DFT results

Task: estimate the r2SCAN+rVV10 result for tetragonal NiMn (P4/mmm, no. 123) (remark: doubtful).
Answer: D(E) averaged from about 0.4 eV below to about 0.4 eV above EF 0.602 states/eV per atom

Q: What does PBEsol give for Sr5In4Al (P4/mmm) (remark: without LO-TO splitting)?
A: The maximum zone-center phonon frequency (no LO-TO splitting) is 181 cm-1.

Task: estimate the PBE result for rhombohedral CdHgTe2 (R3m, no. 160) (+3% uniaxial strain along [0001]).
Answer: strain energy 4.745 meV atom⁻¹ and uniaxial stress (tension positive) 1.386 GPa

Task: estimate the PBE result for hexagonal TiAl3C3 (P63/mmc, no. 194) (+2% biaxial strain in the (0001) plane, other dimensions held).
Answer: mean distance to the closest neighbouring atom 2.068 angstrom, distance from aluminum to the closest atom in its first coordination shell 1.949 angstrom and first-shell Al bond distance (max.) 2.065 angstrom

Task: estimate the PBE result for monoclinic Sn2Ge2SSe3 (Pm, no. 6).
Answer: harmonic mean of the directional hole effective masses 0.444 m0

Task: estimate the MACE-MPA-0 (machine-learned potential) result for trigonal Co5Ag6Cu (P3m1, no. 156).
Answer: elastic stiffness c44 28.08 GPa, Poisson's ratio (Hill) 0.342, longitudinal sound speed in the polycrystalline material 4.232 km/s, transverse sound velocity vt of the polycrystalline aggregate 2.072 km/s and Debye temperature from elastic constants 282.1 K

Q: What does WC give for trigonal Na3BrI2 (P-3m1, no. 164)?
A: The atomic volume is 30.9 Å^3/atom.

Task: estimate the PBE result for orthorhombic Sr2HfTiO6 (Amm2, no. 38) (remark: doubtful).
Answer: harmonic mean of the directional hole effective masses 1.361 m0

Q: What does r2SCAN give for L10 NiPt (P4/mmm, no. 123) (spins ferromagnetic)?
A: The atomic volume is 13.1 Å^3/atom.

Experiment gives PtSi (Pnma) a volume of 14.79 Å³/atom (diffraction).
Task: estimate the PBE result for cubic PtSi (Fm-3m, no. 225).
Answer: atomic volume 16.1 Å^3/atom

Task: estimate the PET-MAD-S 1.6 (machine-learned potential) result for trigonal YScGaN3 (P3m1, no. 156).
Answer: elastic stiffness c44 84.30 GPa, Poisson's ratio (Hill) 0.307, longitudinal sound speed in the polycrystalline material 7.169 km/s, transverse sound velocity vt of the polycrystalline aggregate 3.781 km/s and Debye temperature from elastic constants 554.2 K

When unstrained SrSnO3 (Pnma) is measured, the volume is 13.13 Å³/atom (diffraction).
Task: estimate the SevenNet-l3i5 (machine-learned potential) result for tetragonal perovskite SrSnO3 (+1.5% biaxial strain in the (100) plane).
Answer: atomic volume 14.0 Å^3/atom

Task: estimate the PBEsol result for CaMnFeP2 (I-4m2).
Answer: D_calc 4.993 g/cc, mean distance to the closest neighbouring atom 2.359 angstrom, lattice constant a 3.829 angstrom, unit-cell edge length c 9.654 angstrom and average nearest-neighbor distance at the 4-coordinate P site 2.192 angstrom

Q: What does PBEsol give for trigonal GeSi4C5 (P3m1, no. 156) (+1% biaxial strain in the (0001) plane, other dimensions held) (remark: doubtful)?
A: The strain energy is 3.884 meV atom⁻¹.

Q: What does PBE give for orthorhombic ZrPbSi2O8 (Pmmm, no. 47)?
A: The formation energy is -2.03 eV atom⁻¹.

Q: What does PET-OMat-S (machine-learned potential) give for hexagonal PrNi2Si3 (P6/mmm, no. 191)?
A: The formation energy is -0.58 eV atom⁻¹.

Experimentally, Cr2Te3 (P-31c) has a volume of 24.27 Å³/atom (diffraction).
Q: What does MACE-MPA-0 (machine-learned potential) give for rhombohedral Cr2Te3 (R-3, no. 148)?
A: The atomic volume is 25.7 Å^3/atom.

Task: estimate the r2SCAN result for tetragonal AlBN2 (P-4m2, no. 115) (+3.6% shear strain between [100] and [001]).
Answer: strain energy 7.387 meV atom⁻¹ and σ_shear 8.127 GPa

Task: estimate the PBE result for Zn4TeSe3 (P-43m) (at 4 GPa) (remark: without LO-TO splitting).
Answer: maximum zone-center phonon frequency (no LO-TO splitting) 217 cm-1

Task: estimate the PET-MAD-S 1.6 (machine-learned potential) result for SnGe5Si2 (P3m1) (P3m1 order with 10% unlike pairs).
Answer: formation energy 0.06 eV atom⁻¹

Task: estimate the PBE result for hexagonal Sr3BAsO3 (P63/mmc, no. 194).
Answer: Hill-averaged shear modulus GH 36.50 GPa, Hill-averaged Young's modulus 89.35 GPa, elastic stiffness c11 126.3 GPa, elastic stiffness c12 35.09 GPa and elastic stiffness c13 26.40 GPa

Task: estimate the PET-MAD-S 1.6 (machine-learned potential) result for orthorhombic CdHgZnS3 (Imm2, no. 44) (+2.25% shear strain between [001] and [100]).
Answer: strain energy 1.107 meV atom⁻¹ and σ_shear 0.662 GPa

Q: What does r2SCAN give for hexagonal HfWN2 (P-6m2, no. 187) (+3% uniaxial strain along [1-100])?
A: The D(E) averaged from about 0.2 eV below to about 0.2 eV above EF is 0.316 states/eV per atom, the strain energy is 6.288 meV atom⁻¹ and the uniaxial stress (tension positive) is 5.718 GPa.

Q: What does SevenNet-0 (machine-learned potential) give for trigonal Ge11C (P3m1, no. 156)?
A: The K0 is 56 GPa.

Task: estimate the PBEsol0 result for orthorhombic HfTi2O6 (C222, no. 21) (at 4 GPa).
Answer: calculated Eg (direct) 6.332 eV

Task: estimate the LDA result for SnGeO2 (I4mm) (remark: doubtful: it includes the strain energy of another functional's geometry).
Answer: E − E(P4/nmm ordering) 3.078 meV atom⁻¹

Task: estimate the optB86b-vdW result for MoAl (Cmme).
Answer: D(E) averaged from about 0.2 eV below to about 0.2 eV above EF 0.644 states/eV per atom and mean Fermi velocity ⟨vF⟩ 4.850 10⁵ m/s

Q: What does r2SCAN give for Ga2In2AsSb3 (Pm) (-3% biaxial strain in the (100) plane, other dimensions held)?
A: The strain energy is 23.21 meV atom⁻¹ and the ⟨σ∥⟩ (tension positive) is -4.317 GPa.

Task: estimate the PBE result for monoclinic K3GaSe3 (P21/c, no. 14).
Answer: harmonic mean of the directional hole effective masses 1.953 m0

Q: What does PBEsol give for rhombohedral FeMnSSe (R3m, no. 160) (on the lattice of MgMnSSe)?
A: The mean distance to the closest neighbouring atom is 2.585 angstrom and the average nearest-neighbor distance at the 6-coordinate Fe site is 2.613 angstrom.

Task: estimate the AM05 result for orthorhombic NbMoCSi (Pmn21, no. 31).
Answer: atomic volume 12.9 Å^3/atom

Task: estimate the PBE result for orthorhombic Hf2Ti3SiCN3 (Imm2, no. 44) (on the lattice of Hf2Zr3SiCN3).
Answer: D(E) averaged from about 0.2 eV below to about 0.2 eV above EF 0.393 states/eV per atom